Simulation summary

We ran MACE-MPA-0 (machine-learned potential) on WC-type niobium nitride (under uniaxial strain of -0.5% in the [0001] direction) and found that its volume per atom is 10.9 Å³ per atom. In experiments on unstrained NbN (P-6m2), the volume is 10.44 Å³/atom (diffraction).